First-principles data

DD-RSH-CAM with spin-orbit coupling gives AgIO3 in Pca21 (on the r2SCAN+rVV10 structure) a computed smallest valence-to-conduction band separation at the same k-point of 5.18 eV. Experimentally, it has a band gap of 3.4 eV (approximate value). revPBE+D3 gives Cs2SnI6 in Fm-3m a computed smallest valence-to-conduction band separation at the same k-point of 0.06 eV. OFR2 gives hcp CrH a bulk modulus of 270 GPa. Measurements on CrH (P63/mmc) find a bulk modulus of 248 GPa (298 K, DAC XRD compression). r²SCAN+D4 predicts that LiClO4 in Pnma has a lattice parameter a of 8.623 Å, a length of lattice vector b of 6.710 Å and a c lattice constant of 4.791 Å. Experiment gives LiClO4 (Pnma) a = 8.645, b = 6.851, c = 4.825 Å (173 K, diffraction, on the paper's own axes). optB88-vdW gives BiMn2O5 in Pbam a lattice parameter a of 7.518 Å, a length of lattice vector b of 8.614 Å and a c lattice constant of 5.751 Å. Measurements on BiMn2O5 (Pbam) find a = 7.53, b = 8.528, c = 5.754 Å (orthorhombic Pbam, phase P1 (magnetic ground state), 10 K, synchrotron powder XRD, on the paper's own axes). r²SCAN+D3 gives D022 VNi3 a lattice parameter a of 3.471 Å and a c lattice constant of 7.093 Å. Experiment gives it a = 3.542, c = 7.173 Å (D022). r²SCANh gives Na2Te in Fm-3m a heat of formation of -1.16 eV atom⁻¹. In experiments on it, the formation enthalpy is -1.21 eV/atom (298 K). BEEF-vdW predicts that ReO3-type ScF3 has a heat of formation of -4.10 eV atom⁻¹. When ScF3 (Pm-3m) is measured, the formation enthalpy is -380 kcal/mol (298 K). HSE06+D3 predicts that La2O2Te in I4/mmm has a heat of formation of -3.26 eV atom⁻¹. G₀W₀@HSE06 gives rock-salt VO in Fm-3m (on the r2SCAN+U structure) a computed VBM–CBM gap of 3.29 eV. HISS gives La2Ti2O7 in P21 (on the r2SCAN structure) a computed smallest valence-to-conduction band separation at the same k-point of 5.25 eV. When La2Ti2O7 (P21) is measured, the band gap is 3.8 eV (monoclinic perovskite). r²SCAN+U with independent particles and G0W0's gap gives zincochromite (ZnCr2O4) (on the r2SCAN+U structure) an electronic part of the relative permittivity (ε_el) of 4.49. B3LYP gives YbVO4 in I41/amd a net magnetic moment μ of 0.17 Bohr magnetons per atom. DFT (PBEsol) predicts that bowieite (Rh2S3) has a heat of formation of -0.59 eV atom⁻¹. Experimentally, it has a formation enthalpy of -0.54 eV/atom (298 K, thermochemical tables). r²SCAN+D3 gives ScNi in Pm-3m a heat of formation of -0.48 eV atom⁻¹. In the lab, it shows a formation enthalpy of -89.3 kJ/mol (give or take 0.024, by direct synthesis calorimetry). LAK gives NbS2Cl2 in C2/m (on the r2SCAN+rVV10 structure) a computed smallest valence-to-conduction band separation at the same k-point of 1.80 eV. HSE06 hybrid DFT predicts that orthorhombic Cr7C3 has a computed smallest valence-to-conduction band separation at the same k-point of 0.33 eV. r2SCAN meta-GGA gives α-NbO2 in I41/a an E_coh of 6.81 eV atom⁻¹. In the lab, it shows a cohesive energy of 6.9272 eV per atom (tetragonal, 0 K). r²SCAN+D3 gives CeCo3B2 in P6/mmm a lattice parameter a of 5.101 Å and a c lattice constant of 2.882 Å. When it is measured, a = 5.058 Å (298 K). B3LYP predicts that rhombohedral Sb2Te3 in R-3m (remark: it relaxed far from the starting structure; from a calculation that gave no moduli) has a c11 of 42.9 GPa, a c12 of 9.7 GPa, a c13 of 0.2 GPa, a c33 of 0.2 GPa, a c44 of 0.0 GPa and a c66 of 16.6 GPa. vdW-DF-cx gives CdI2-type VCl2 a V spin magnetic moment m_s of 2.24 μB. PET-OMat (a learned potential that was trained on PBE), at its own relaxed structure and not DFT's predicts that LaIr2 in Fd-3m has a heat of formation of -0.73 eV atom⁻¹. DFT (PBE) predicts that rock-salt ThC in Fm-3m has a lattice parameter a of 5.351 Å. In the lab, ThC (Fm-3m) shows a = 5.346 Å (fcc). r2SCAN meta-GGA predicts that 2H-WSe2 in P63/mmc has a highest phonon frequency as q → 0 including the nonanalytic term of 308 cm⁻¹.